Experimentally, AlN (phase not stated) has a density of 3.26 g/cm³ (298 K, hexagonal). Calculations on aluminum nitride (P-6m2) with rev-vdW-DF2 yield a ρ of 2.856 g cm⁻³, an average distance from each atom to its closest neighbor of 1.823 Å, a cell length a of 3.158 Å, a unit-cell edge length c of 5.521 Å and an average of the 3 shortest interatomic distances from the Al site of 1.823 Å.

Calculations on Li2TiMoO4 (P-6m2) with DFT (PBEsol) yield a ρ of 5.180 g cm⁻³, an average distance from each atom to its closest neighbor of 2.048 Å, a cell length a of 2.805 Å, a unit-cell edge length c of 10.43 Å and an average of the 6 shortest interatomic distances from the Ti site of 2.046 Å.

With DFT-LDA, we obtain for Hg2HfSe4 (I-4) a ρ of 7.935 g cm⁻³, an average distance from each atom to its closest neighbor of 2.543 Å, a cell length a of 5.718 Å, a unit-cell edge length c of 11.46 Å and an average of the 4 shortest interatomic distances from the Hf site of 2.505 Å.

With DFT-LDA, we obtain for Pd2Au3 (P4/mmm) a ρ of 16.99 g cm⁻³, an average distance from each atom to its closest neighbor of 2.731 Å, a cell length a of 3.248 Å, a unit-cell edge length c of 14.89 Å and a mean radius of the first coordination shell around the gold site of 2.797 Å.

When Sn (I4/mmm) is measured, a = 3.182, c = 5.831 Å (diffraction). When Sn (white tin (β, body-centred tetragonal), I41/amd) is measured, the density is 7.3 g/cm³. With r2SCAN meta-GGA, we obtain for bct tin (I4/mmm) a ρ of 7.229 g cm⁻³, an average distance from each atom to its closest neighbor of 3.320 Å, a cell length a of 3.529 Å, a unit-cell edge length c of 4.378 Å and an average of the 12 shortest interatomic distances from the Sn site of 3.390 Å.

With PBE+D3(BJ), we obtain for ReSeTe (P-6m2) a ρ of 10.05 g cm⁻³, an average distance from each atom to its closest neighbor of 2.613 Å, a cell length a of 3.402 Å, a unit-cell edge length c of 12.95 Å and an average of the 6 shortest interatomic distances from the Re site of 2.613 Å.

Calculations on Sc3GaN4 (Pmmm) with DFT (PBEsol) yield a ρ of 5.025 g cm⁻³, an average distance from each atom to its closest neighbor of 2.188 Å, a cell length a of 3.124 Å, a b-axis lattice constant of 4.451 Å, a unit-cell edge length c of 6.194 Å and an average of the 6 shortest interatomic distances from the Ga site of 2.190 Å.

Calculations on L12 Mg3In with DFT (PBE) yield a ρ of 3.410 g cm⁻³, an average distance from each atom to its closest neighbor of 3.185 Å, a cell length a of 4.505 Å and an average of the 12 shortest interatomic distances from the Mg site of 3.185 Å.

With DFT (PBE), we obtain for HgSiN2 (R-3m) (at 2.5 GPa) a ρ of 9.797 g cm⁻³, an average distance from each atom to its closest neighbor of 2.102 Å and a min. NN distance for Hg of 2.633 Å.

In the lab, Cu2Te (hexagonal, P6/mmm) shows a density of 7.41 g/cm³ (calculated density). Calculations on copper(I) telluride (C2/c) with DFT (PBE) yield a ρ of 5.657 g cm⁻³, an average distance from each atom to its closest neighbor of 2.510 Å, a cell length a of 4.540 Å, a b-axis lattice constant of 7.788 Å, a unit-cell edge length c of 8.458 Å and a conventional unit cell angle β of 90.53 deg.

Calculations on BaSrZrSnO6 (F-43m) (+0.8% biaxial strain in the (001) plane) with DFT (PBEsol) yield a ρ of 6.236 g cm⁻³, an average distance from each atom to its closest neighbor of 2.230 Å, a shortest O–X distance (X in the first shell) of 2.042 Å, a longest O–neighbour distance in the first coordination sphere of 2.082 Å and an out-of-plane strain normal to (001) of -0.441 %.

With DFT (PBE), we obtain for Y2FeAlO6 (P4/mmm) a ρ of 5.661 g cm⁻³, an average distance from each atom to its closest neighbor of 2.015 Å, a cell length a of 3.729 Å, a unit-cell edge length c of 7.522 Å and an average of the 12 shortest interatomic distances from the Y site of 2.645 Å.

With DFT (PBEsol), we obtain for VAsH (Cmmm) (remark: not the ground state) a ρ of 5.908 g cm⁻³, an average distance from each atom to its closest neighbor of 1.963 Å, a cell length a of 5.192 Å, a b-axis lattice constant of 8.873 Å, a unit-cell edge length c of 3.097 Å and an average of the 3 shortest interatomic distances from the H site of 1.745 Å.

With DFT (PBEsol), we obtain for TiTaNi3Al3 (R3m) a ρ of 7.497 g cm⁻³, an average distance from each atom to its closest neighbor of 2.473 Å, a cell length a of 4.171 Å, a unit-cell edge length c of 21.43 Å and an average of the 14 shortest interatomic distances from the Ta site of 2.798 Å.

Calculations on InB7P5As3 (Cm) with DFT (PBE) yield a ρ of 4.197 g cm⁻³, an average distance from each atom to its closest neighbor of 2.018 Å, a cell length a of 22.59 Å, a b-axis lattice constant of 3.370 Å, a unit-cell edge length c of 5.952 Å and a conventional unit cell angle β of 95.34 deg.

Measurements on InSe (P63/mmc) find a density of 5.55 g/cm³ (hexagonal) and a = 4, c = 16.62 Å (β, exfoliated flakes, X-ray diffraction). With PBE+D3(BJ), we obtain for beta-indium monoselenide (P6_3/mmc) a ρ of 5.453 g cm⁻³, an average distance from each atom to its closest neighbor of 2.660 Å, a cell length a of 4.032 Å, a unit-cell edge length c of 16.77 Å and a min. NN distance for In of 2.660 Å.

With DFT (PBEsol), we obtain for TiTaC2 (R-3m) a ρ of 10.02 g cm⁻³, an average distance from each atom to its closest neighbor of 2.182 Å, a cell length a of 3.098 Å, a unit-cell edge length c of 15.13 Å and an average of the 6 shortest interatomic distances from the Ti site of 2.175 Å.

With DFT (PBEsol), we obtain for Al3PAs2 (P3m1) a ρ of 3.282 g cm⁻³, an average distance from each atom to its closest neighbor of 2.413 Å, a cell length a of 3.967 Å, a unit-cell edge length c of 9.719 Å and an average of the 4 shortest interatomic distances from the Al site of 2.430 Å.

Calculations on CaLaNi2O6 (Fm-3m) with DFT (PBEsol) yield a ρ of 6.216 g cm⁻³, an average distance from each atom to its closest neighbor of 2.026 Å, a cell length a of 7.485 Å and an average of the 6 shortest interatomic distances from the Ni site of 1.871 Å.

With DFT (PBEsol), we obtain for NaSmNi4Si2 (P-6m2) a ρ of 5.790 g cm⁻³, an average distance from each atom to its closest neighbor of 2.444 Å, a cell length a of 3.944 Å, a unit-cell edge length c of 9.887 Å and an average of the 14 shortest interatomic distances from the Sm site of 3.141 Å.

Experimentally, ZnWO4 (wolframite, P2/c) has a density of 7.872 g/cm³ (298 K, X-ray diffraction). With rVV10, we obtain for zinc tungstate (I4_1/a) (remark: doubtful) a ρ of 7.425 g cm⁻³ and a unit-cell edge length c of 11.84 Å.

Calculations on Mg2ZnO3 (P6_3/mmc) with r2SCAN meta-GGA yield a ρ of 4.042 g cm⁻³, an average distance from each atom to its closest neighbor of 2.007 Å, a cell length a of 3.476 Å and a unit-cell edge length c of 12.72 Å.

Calculations on KNaZn2F6 (Fm-3m) (uniaxially strained by +1.5% along [001]) with DFT (PBE) yield a ρ of 3.681 g cm⁻³, an average distance from each atom to its closest neighbor of 2.217 Å, a shortest K–X distance (X in the first shell) of 2.885 Å, a longest K–neighbour distance in the first coordination sphere of 2.913 Å and a mean strain normal to the load axis of -0.394 %.

Calculations on Hf2Ti2NbN5 (Imm2) with DFT (PBEsol) yield a ρ of 9.777 g cm⁻³, an average distance from each atom to its closest neighbor of 2.166 Å, a cell length a of 3.091 Å, a b-axis lattice constant of 4.372 Å, a unit-cell edge length c of 15.48 Å and an average of the 6 shortest interatomic distances from the Nb site of 2.202 Å.